- LaAs (Fm-3m), at the lattice parameters of LaSb: PET-OMat-S (machine-learned potential) polycrystalline shear modulus in the Voigt-Reuss-Hill approximation 24.58 GPa, VRH Young's modulus 57.44 GPa, elastic tensor component C11 57.38 GPa, elastic tensor component C12 14.61 GPa, elastic tensor component C44 26.97 GPa
- zinc-blende GaN (F-43m): PET-OMat-S+D3(BJ) (machine-learned potential) polycrystalline shear modulus in the Voigt-Reuss-Hill approximation 107.4 GPa, VRH Young's modulus 267.4 GPa, elastic tensor component C11 261.4 GPa, elastic tensor component C12 131.2 GPa, elastic tensor component C44 150.2 GPa, Poisson's ratio from the Hill-averaged bulk and shear moduli 0.245 [measured: C11 285 GPa (4.7 K, picosecond acoustics); GaN (F-43m): Young's modulus 293 GPa (film, Berkovich nanoindentation), C12 149 GPa (film, 515 nm, 295 K, surface Brillouin scattering), C44 157.7 GPa (film, 515 nm, 295 K, surface Brillouin scattering); GaN (P63mc): shear modulus 123 GPa (isotropic average of measured elastic constants), Poisson's ratio 0.255 (isotropic average of measured elastic constants)]
- Co4TiZrSi4 (C2/m): PET-OMat-S (machine-learned potential) polycrystalline shear modulus in the Voigt-Reuss-Hill approximation 86.03 GPa, VRH Young's modulus 221.4 GPa, Poisson's ratio from the Hill-averaged bulk and shear moduli 0.287, polycrystalline longitudinal sound velocity 6.859 km s⁻¹, transverse sound velocity vt of the polycrystalline aggregate 3.748 km s⁻¹, Debye temperature from elastic constants 526.4 K
- wurtzite InSb (P63mc): PET-MAD-S 1.6 (machine-learned potential) polycrystalline shear modulus in the Voigt-Reuss-Hill approximation 20.39 GPa, VRH Young's modulus 52.93 GPa, elastic tensor component C11 73.56 GPa, elastic tensor component C12 32.64 GPa, elastic tensor component C13 23.67 GPa, elastic tensor component C33 86.34 GPa [measured: InSb (F-43m): shear modulus 23 GPa (isotropic average); InSb (zincblende, F-43m): Young's modulus 61.9 GPa (isotropic polycrystal average)]
- B2NP (P-6m2): rVV10 polycrystalline shear modulus in the Voigt-Reuss-Hill approximation 39.44 GPa, VRH Young's modulus 103.0 GPa, elastic tensor component C11 414.1 GPa, elastic tensor component C12 224.5 GPa, elastic tensor component C13 -0.06 GPa, elastic tensor component C33 33.98 GPa
- CdBe4Se5 (I-4m2): SevenNet-0+D3(BJ) (machine-learned potential) polycrystalline shear modulus in the Voigt-Reuss-Hill approximation 25.66 GPa, VRH Young's modulus 68.27 GPa, elastic tensor component C11 113.2 GPa, elastic tensor component C12 31.95 GPa, elastic tensor component C13 53.62 GPa, elastic tensor component C33 99.09 GPa
- NaAuC2N2 (R-3): SevenNet-0 (machine-learned potential) polycrystalline shear modulus in the Voigt-Reuss-Hill approximation 8.27 GPa, VRH Young's modulus 22.14 GPa, elastic tensor component C11 24.44 GPa, elastic tensor component C12 11.68 GPa, elastic tensor component C13 22.02 GPa, elastic tensor component C33 90.92 GPa
- zinc-blende SiGe (F-43m): MACE-MPA-0 (machine-learned potential) polycrystalline shear modulus in the Voigt-Reuss-Hill approximation 42.90 GPa, VRH Young's modulus 108.2 GPa, relative energy vs. the Cm polymorph 16.79 meV atom⁻¹